Computed values

MS2 run on Ta2O5 [C2/m, monoclinic] finished: cell volume per atom = 18 A^3/atom [lab value: Ta2O5 (Pmmm): volume 12.73 Å³/atom (diffraction)]
GGA-PBEsol run on YFBr2, sheet finished: electron affinity χ = 3.7 eV
LDA run on Ti3Mo2Ni [P4/mmm, tetragonal], neutral missing Mo atom, 24-atom cell finished: near-Fermi-level density of states (DOS, window half-width ≈ 0.4 eV) = 1.109 states/eV per atom
HSE06+D3(BJ) run on Hf2ZrTi2S10 [P-3m1, trigonal], neutral missing Ti atom, 45-atom cell, from the pure elements (remark: doubtful: it includes the strain energy of another functional's geometry) finished: formation energy = 5.9 eV
r²SCAN+SOC run on Ta5W3 [P4/mmm, tetragonal] finished: near-Fermi-level density of states (DOS, window half-width ≈ 0.2 eV) = 0.888 states/eV per atom
GGA-PBEsol run on Y5Zn2Bi [I4/mcm, tetragonal], neutral missing Y atom (12-fold site), 32-atom cell finished: near-Fermi-level density of states (DOS, window half-width ≈ 0.4 eV) = 0.955 states/eV per atom
mBEEF run on Hf2Se3Te [Pm, monoclinic] (remark: doubtful: it includes the strain energy of another functional's geometry) finished: formation energy from the elements = -1.3 eV atom⁻¹
LDA run on BaNb2O6 (110) surface [C2/m, monoclinic], 10.8 Å film finished: electron affinity χ = 3.1 eV
HSE run on Sc5Al3N8 [P-4] finished: lattice parameter a = 4.709 Å, c = 9.228 Å
GGA-PBEsol run on Y2Co2Ga [P4/mbm] finished: net spin moment = 0.1 μB per atom
GGA-PBEsol run on CaNi4AsP2 [P4/mmm, tetragonal], S-for-P substitution, 1 in 8 finished: substitution energy E_sub = 0.3 eV
LDA run on At2Br [C2, monoclinic], sheet, 1 layer finished: electron affinity χ = 5.2 eV
HSE run on TiGeO4 [I-4m2], (100) surface, 3.7 Å film finished: calculated smallest direct gap = 5.769 eV
LDA run on MgCd4SeTe4 (010) surface [Cm, monoclinic], 6.8 Å film finished: electron affinity χ = 4.1 eV
r²SCAN run on Y3InO [Pm-3m], Sn substituting for In, 1 in 8 finished: near-Fermi-level density of states (DOS, window half-width ≈ 0.4 eV) = 0.669 states/eV per atom
SG4 run on Pd5Au [C2/m, monoclinic], neutral C interstitial defect, 36-atom cell finished: near-Fermi-level density of states (DOS, window half-width ≈ 0.4 eV) = 1.406 states/eV per atom